Computed values

When ordered Sc0.75Al0.25N (space group Pmmm) (biaxial ε_∥ = +0.75%, (100) plane) is calculated with r2SCAN (remark: doubtful: two programs disagree under PBEsol), the lowest q = 0 optical phonon frequency ν_opt (minus sign if imaginary) is -130.3 cm^-1. We ran optB88-vdW on 2H-WSe2 (space group P63/mmc) and found that its C13 is 11.72 GPa, its C33 is 46.55 GPa, its C44 is 12.42 GPa and its Poisson's ratio ν_H in the Hill approximation is 0.228. In the lab, WSe2 (2H, P63/mmc) shows a C33 of 52.1 GPa (few layers, 300 K, Raman spectroscopy with linear chain analysis) and a C44 of 18.6 GPa (few layers, 300 K, Raman spectroscopy with linear chain analysis). When MgZnAsI (space group P3m1) is calculated with PET-MAD-S 1.6+D3(BJ) (machine-learned potential) (remark: without LO-TO splitting), the highest phonon wavenumber at q = 0 (without LO–TO splitting) is 365 cm^-1. We ran PBE on rock-salt ZrC (space group Fm-3m) and found that its bulk modulus B is 230 GPa. Experimentally, it has a bulk modulus of 223 GPa (cubic, polycrystal, 293 K).